hexagonal GaPdNb (P63/mmc) / PBEsol / room-temperature resistivity 30.7 uOhm cm
tetragonal GaBN2 (P-4m2) / RPA@r²SCAN (remark: doubtful: the cell and its end members may not have kept one structure) / enthalpy of mixing ΔH_mix from the F-43m end members BN and GaN 359.0 meV/atom
cubic AuPt6Sb (Fm-3m) / vdW-DF-C09 / D(E) averaged from about 0.2 eV below to about 0.2 eV above EF 0.866 states/eV per atom
anti-CdI2-type Ti2O (P-3m1) / PBEsol / atomic volume 11.9 Å³ per atom
monoclinic ordered Ge0.25Si0.75O2 (C2/m) / PBEsol / GH 188.1 GPa / E_Hill 460.2 GPa / Poisson's ratio (Hill) 0.224 / longitudinal sound velocity vl (polycrystalline) 10.51 km/s / transverse sound velocity vt of the polycrystalline aggregate 6.269 km/s
orthorhombic Cu2Pt3Pd3 (Immm) / PET-OMat-S (machine-learned potential) / GH 57.41 GPa / E_Hill 156.2 GPa / maximum zone-centre vibrational frequency of the computational cell 220.9 cm^-1 / enthalpy of mixing ΔH_mix from the P4/mmm end members Pt3Cu and Pd3Cu -16.68 meV/atom / Poisson's ratio (Hill) 0.360 / longitudinal sound velocity vl (polycrystalline) 4.227 km/s
monoclinic ZnPdIrCa2 (Cm) / r2SCAN / atomic volume 20.6 Å³ per atom
cubic perovskite MoBaO3, +1% axial strain along [001] at fixed cross-section / r2SCAN / D(E) averaged from about 0.2 eV below to about 0.2 eV above EF 0.389 states/eV per atom / strain energy Es 1.000 meV/atom / uniaxial stress σ (positive in tension) 2.570 GPa
cubic Ag3Pt (Pm-3m), +2% axial strain in the [001] direction / HISS / theoretical electronic band gap 0.00 eV
tetragonal Ga4P2AsSb (P-4m2) / sX-LDA / theoretical electronic band gap 0.85 eV
GaCl (C2/m), +2.4% shear strain between [100] and [010] / HSE06+D3 / average distance from each atom to its closest neighbor 2.407 angstrom / minimum distance from Cl to its nearest neighbors 2.407 angstrom / distance from chlorine to the furthest atom in its first coordination sphere 2.408 angstrom
rhombohedral In3Ga2P3Bi2 (R3m) / r2SCAN / atomic volume 28.3 Å³ per atom
Sr2PdAg (R3m) / r2SCAN / D(E) averaged from about 0.2 eV below to about 0.2 eV above EF 0.618 states/eV per atom / mean magnitude of the group velocity on the Fermi surface 5.100 10⁵ m/s
tetragonal Cs2GeF2Cl4 (I4/mmm) / r2SCAN / εs 5.8
tetragonal In8TaHf3 (I4/mmm) / MACE-MPA-0 (machine-learned potential) / heat of formation -0.02 eV/atom
orthorhombic copper(I) dicyanamide (Cmcm), +1% biaxial strain parallel to (010) / HSE06+D3 (remark: without LO-TO splitting) / ω_max(Γ) 2496 cm^-1; vs experimental value: unstrained CuC2N3 (Cmcm): highest zone-centre phonon 2294 cm⁻¹ (powder, Raman and infrared spectroscopy)
hexagonal Ge3C (P-6m2) / PBEsol / lowest zone-center optical phonon frequency (negative if imaginary) 49.27 cm^-1
SrIn2I4 (C2/m), at 4 GPa / PBEsol / lowest zone-center optical phonon frequency (negative if imaginary) 33.35 cm^-1 / average high-frequency dielectric constant 8.405 / n∞ (orientational average) 2.899
rhombohedral Sr4OSe3 (R-3m) / r²SCAN+D3(BJ) (remark: without LO-TO splitting) / ω_max(Γ) 312 cm^-1
Al4S4TeSe (Imm2) / PBEsol / atomic volume 24.4 Å³ per atom
orthorhombic ordered Ta0.5Nb0.5P (Pmm2), -0.75% biaxial strain parallel to (010) / PBEsol / atomic volume 15.4 Å³ per atom
rhombohedral LaKTe2 (R3m) / HSE06 / theoretical electronic band gap 2.31 eV
FePtNi10 (C2/m), -0.8% uniaxial strain along [010] / EAM (force field) / strain energy Es 0.240 meV/atom / uniaxial stress σ (positive in tension) -0.869 GPa
trigonal Al3InSb2P2 (P3m1), +0.5% axial strain in the [1-100] direction / r2SCAN / strain energy Es 0.196 meV/atom / uniaxial stress σ (positive in tension) 0.480 GPa
orthorhombic ordered Hf0.25Zr0.75Au2 (Immm) / r²SCAN+SOC / D(E) averaged from about 0.4 eV below to about 0.4 eV above EF 0.484 states/eV per atom
Sb4Se3 (R-3m), +2% uniaxial strain along [1-100], other dimensions held / rev-vdW-DF2 / strain energy Es 2.956 meV/atom / uniaxial stress σ (positive in tension) 1.584 GPa
CSi3 (P2/m) / GFN1-xTB (tight binding) / theoretical electronic band gap 0.00 eV
LaPtCu4 (F-43m) / PBEsol (remark: without LO-TO splitting) / ω_max(Γ) 272 cm^-1
Au5SiSb (P4/mmm) / r2SCAN / D(E) averaged from about 0.2 eV below to about 0.2 eV above EF 0.247 states/eV per atom
rhombohedral Ga4InSb3As2 (R3m) / PET-OMAD-S (machine-learned potential) / heat of formation -0.13 eV/atom
monoclinic PbNaH (P21/m) / AM05 / lowest zone-center optical phonon frequency (negative if imaginary) 59.89 cm^-1
tetragonal Y2SbO2 (I4/mmm) / LDA (remark: without LO-TO splitting) / ω_max(Γ) 570 cm^-1